With r²SCAN, we obtain for NaLi2N in P63/mmc a cell volume per atom of 11.6 Å^3/atom. When NaLi2N (Cmmm) is measured, the volume is 13.53 Å³/atom (diffraction). Calculations on ZnScGaO4 in R3m, #160 with r2SCAN+rVV10 yield a cell volume per atom of 11.2 Å^3/atom. Calculations on AuTeBr7 in P-1 with r2SCAN+D4 yield a cell volume per atom of 34.5 Å^3/atom. Calculations on PrCo2Ge2 in I4/mmm with PBE yield a cell volume per atom of 16.9 Å^3/atom. With optB86b-vdW, we obtain for Fr2PtTe2 in Immm, #71 a cell volume per atom of 38.8 Å^3/atom. Calculations on FeOsCl8 in C2/c, #15 with r²SCAN yield a cell volume per atom of 25.5 Å^3/atom. Calculations on Ca2MgOsO6 in P2_1/c, #14 with r²SCAN yield a cell volume per atom of 11.4 Å^3/atom. Calculations on CaMgZn in Pnma with PBE yield a cell volume per atom of 24.9 Å^3/atom. Calculations on CsMnBr3 in P6_3/mmc, #194 with r2SCAN+rVV10 yield a cell volume per atom of 31.6 Å^3/atom. When CsMnBr3 (P63/mmc) is measured, the volume is 32.76 Å³/atom (diffraction). With r²SCAN, we obtain for Rb2LiInF6 in C2/c (no spin) a cell volume per atom of 19.5 Å^3/atom. Calculations on YNiSb2 in P4/nmm, #129 with r²SCAN yield a cell volume per atom of 22.3 Å^3/atom. With r²SCAN, we obtain for PmLuO3 in R3c, #161 a cell volume per atom of 14.7 Å^3/atom. With r2SCAN+U, we obtain for LiNiP3O9 in R3, #146 a cell volume per atom of 14.2 Å^3/atom. With r²SCAN, we obtain for TlCa2AsTe4 in Cm a cell volume per atom of 32.2 Å^3/atom. Calculations on Mn3Pd in Pm-3m, #221 with PBE yield a cell volume per atom of 13.6 Å^3/atom. Calculations on Sr2PtIrO5 in P4/mmm with r²SCAN yield a cell volume per atom of 13.6 Å^3/atom. With r²SCAN, we obtain for TlCuAuO4 in C2/c, #15 a cell volume per atom of 12.0 Å^3/atom. Calculations on K4MnTe2Cl2 in P4_2/mmc, #131 with r2SCAN+rVV10 yield a cell volume per atom of 33.3 Å^3/atom. Calculations on KFe(CO3)2 in R-3, #148 with r²SCAN yield a cell volume per atom of 12.2 Å^3/atom. With r2SCAN+rVV10, we obtain for Cu5O2Cl6 in P-1, #2 a cell volume per atom of 18.6 Å^3/atom. With PBE, we obtain for CsCl-type LiTl a cell volume per atom of 21.3 Å^3/atom. In the lab, it shows a volume of 20.07 Å³/atom (diffraction). With vdW-DF3-opt2, we obtain for MgGa2S4 in I-4 a cell volume per atom of 22.0 Å^3/atom. Experimentally, MgGa2S4 (C2/c) has a volume of 20.81 Å³/atom (diffraction). With r²SCAN, we obtain for Mn2FeGe in I4/mmm, #139 a cell volume per atom of 13.0 Å^3/atom. Calculations on AlBO3 in C2/c, #15 with PBEsol yield a cell volume per atom of 7.5 Å^3/atom. When AlBO3 (R-3c) is measured, the volume is 7.91 Å³/atom (diffraction). Calculations on PtBe3 in Pm-3n, #223 with PBE yield a cell volume per atom of 10.2 Å^3/atom. With r2SCAN+rVV10, we obtain for LiCuO2 in Imm2, #44 a cell volume per atom of 10.6 Å^3/atom. Calculations on Zr5MnIn3 in P6_3/mcm, #193 with r²SCAN yield a cell volume per atom of 21.9 Å^3/atom. Calculations on CaCo3C in Pm-3m, #221 with r²SCAN yield a cell volume per atom of 12.0 Å^3/atom. Calculations on Fe2WO6 in P4_2/mmc, #131 with PBE yield a cell volume per atom of 34.0 Å^3/atom. Experimentally, Fe2WO6 (Pbcn) has a volume of 10.59 Å³/atom (diffraction). Calculations on SrAcAsTe in R3m, #160 with r²SCAN yield a cell volume per atom of 35.6 Å^3/atom. Calculations on Na2Au2In in R-3m, #166 with r²SCAN yield a cell volume per atom of 20.6 Å^3/atom. With r²SCAN, we obtain for K2C2O5 in C2, #5 a cell volume per atom of 15.5 Å^3/atom.